Mg2GeSiN4 [P21] by PET-OMAD-S (machine-learned potential) (remark: without LO-TO splitting) -> highest zone-center phonon frequency 885 cm⁻¹
ScInN2 [Pmn21], +2.4% uniaxial strain along [001] by DFT (r2SCAN) (remark: without LO-TO splitting) -> highest zone-center phonon frequency 626 cm⁻¹
La2TiScO6 [No. 123] by PET-OMat-S (machine-learned potential) (remark: without LO-TO splitting) -> highest zone-center phonon frequency 707 cm⁻¹
In5AlN5P [No. 156] by MACE-MPA-0 (machine-learned potential) (remark: without LO-TO splitting) -> highest zone-center phonon frequency 685 cm⁻¹
InGaAsSb [No. 160] by DFT (PBEsol) (remark: without LO-TO splitting) -> highest zone-center phonon frequency 240 cm⁻¹
Ta3NbS8, free-standing 2D crystal by DFT (PBEsol) (remark: without LO-TO splitting) -> highest zone-center phonon frequency 390 cm⁻¹
α-NiS, biaxial ε_∥ = -2.4%, (0001) plane by PET-OMat-S (machine-learned potential) (remark: without LO-TO splitting) -> highest zone-center phonon frequency 281 cm⁻¹ [measured: unstrained NiS (R3m): highest zone-centre phonon = 370 cm⁻¹ (Raman)]
ScGaGeSiO7 [No. 1], biaxial ε_∥ = -2%, (001) plane by DFT (PBEsol) (remark: without LO-TO splitting) -> highest zone-center phonon frequency 1042 cm⁻¹
rutile IrO2, biaxial ε_∥ = +0.5%, (110) plane by DFT (PBE) (remark: without LO-TO splitting) -> highest zone-center phonon frequency 711 cm⁻¹ [measured: unstrained IrO2 (rutile, P42/mnm): highest zone-centre phonon = 752 cm⁻¹ (Raman scattering)]
SnS [Pnma], +1% uniaxial strain along [001] by DFT (PBEsol) (remark: without LO-TO splitting) -> highest zone-center phonon frequency 275 cm⁻¹
TiSiO4 [No. 14] by DFT (PBEsol) (remark: without LO-TO splitting) -> highest zone-center phonon frequency 846 cm⁻¹
GaB3P4 [No. 215] by revPBE+D3(BJ) (remark: without LO-TO splitting) -> highest zone-center phonon frequency 737 cm⁻¹
HfMoN2 [No. 187] by PET-OMAD-S (machine-learned potential) (remark: without LO-TO splitting) -> highest zone-center phonon frequency 567 cm⁻¹
AuCu3In4 [P2/m] by PET-OMAD-S (machine-learned potential) (remark: without LO-TO splitting) -> highest zone-center phonon frequency 243 cm⁻¹
ScTaC2 [R-3m], +1.6% biaxial strain in the (0001) plane by PET-OMAD-S (machine-learned potential) (remark: without LO-TO splitting) -> highest zone-center phonon frequency 704 cm⁻¹
PbSn3O8 [No. 65] by MACE-MPA-0 (machine-learned potential) (remark: without LO-TO splitting) -> highest zone-center phonon frequency 671 cm⁻¹
rhombohedral LaGaO3 [No. 167], biaxial ε_∥ = -1.5%, (0001) plane by DFT (PBEsol) (remark: without LO-TO splitting) -> highest zone-center phonon frequency 726 cm⁻¹
SnSi2Ge3 [No. 119], biaxial ε_∥ = -0.75%, (001) plane by PET-OMat-S (machine-learned potential) (remark: without LO-TO splitting) -> highest zone-center phonon frequency 375 cm⁻¹
Ga4P3As [No. 115], biaxial ε_∥ = -2.4%, (001) plane by DFT (LDA) (remark: without LO-TO splitting) -> highest zone-center phonon frequency 394 cm⁻¹
YNbSe4 [No. 187] by PBE+D3(BJ) (remark: without LO-TO splitting) -> highest zone-center phonon frequency 256 cm⁻¹
rutile SnO2 [No. 136], -3% axial strain in the [001] direction by DFT (LDA) (remark: without LO-TO splitting) -> highest zone-center phonon frequency 755 cm⁻¹ [measured: unstrained SnO2 (rutile, P42/mnm): highest zone-centre phonon = 782 cm⁻¹ (single crystal, B2g, Raman active)]
ZrSiO4 [No. 186] by DFT (PBE) (remark: without LO-TO splitting) -> highest zone-center phonon frequency 1087 cm⁻¹ [measured: ZrSiO4 (zircon, tetragonal, I41/amd): highest zone-centre phonon = 1008 cm⁻¹ (Raman spectroscopy)]
MgCdGa4O8 [No. 216] by GFN1-xTB (tight binding) (remark: without LO-TO splitting) -> highest zone-center phonon frequency 542 cm⁻¹
β-Si3N4, +1.5% axial strain in the [0001] direction by PET-OMAD-S+D3(BJ) (machine-learned potential) (remark: without LO-TO splitting) -> highest zone-center phonon frequency 1027 cm⁻¹ [measured: unstrained Si3N4 (P63/m): highest zone-centre phonon = 1047 cm⁻¹ (Raman)]